Calculations on LaNiSn₂ (space group Cmcm) with PBEsol yield a volume per atom of 22.9 Å³/atom.
Calculations on KCO₂H (space group Cmcm) (under biaxial strain of +1% in the (100) plane) with optPBE-vdW yield a volume per atom of 14.2 Å³/atom.
Calculations on C₁₂H₆N₂O₂S₂ (space group P2₁/c) with rVV10 yield a volume per atom of 11.2 Å³/atom. In experiments on C12H6N2O2S2 (P21/c), the volume is 11.47 Å³/atom (171 K, diffraction).
With r2SCAN+SOC, we obtain for Hf₂NbC₂N (space group Imm2) a volume per atom of 11.8 Å³/atom.
With r2SCAN+D3(BJ), we obtain for C5H12O4 (space group I-4) a volume per atom of 7.2 Å³/atom. When it is measured, the volume is 7.49 Å³/atom (15 K, diffraction).
With LDA, we obtain for Al4NSb3 (space group Amm2) (at 4 GPa) a volume per atom of 20.3 Å³/atom.
Calculations on AgCuAu₃Sn₃ (space group P3m1) with r2SCAN yield a volume per atom of 21.2 Å³/atom.
Calculations on Ca2HfTiO6 (space group I4/m) (+1.6% uniaxial strain along [100]) with HSE06 yield a volume per atom of 12.1 Å³/atom.
Calculations on Sn₃Ge₁₂Si (space group R3m) (under biaxial strain of +1.6% in the (0001) plane) with PBEsol yield a volume per atom of 25.5 Å³/atom.
Calculations on Ca8Mg5Zn (space group Cmmm) (at 4 GPa) with r2SCAN yield a volume per atom of 28.4 Å³/atom.
With MACE-MPA-0 (machine-learned potential), we obtain for In₅N₄Sb (space group R3m) a volume per atom of 20.4 Å³/atom.
With HSE06, we obtain for CdLaAu₂Zn₂ (space group P-3m1) a volume per atom of 21.0 Å³/atom.
With PET-OMAD-S (machine-learned potential), we obtain for Mo2GaC MAX phase (space group P63/mmc) a volume per atom of 13.0 Å³/atom.
Calculations on In₄NP₂Sb (space group P3m1) with PBEsol yield a volume per atom of 24.7 Å³/atom.
With r2SCAN, we obtain for TiAl₂ (space group Pmmn) (under biaxial strain of +0.75% in the (001) plane) a volume per atom of 16.5 Å³/atom. Experiment gives unstrained TiAl2 (Cmmm) a volume of 16.09 Å³/atom (diffraction).
Calculations on Cs₃Rb₂CuSbAs (space group R3m) with PBEsol yield a volume per atom of 38.0 Å³/atom.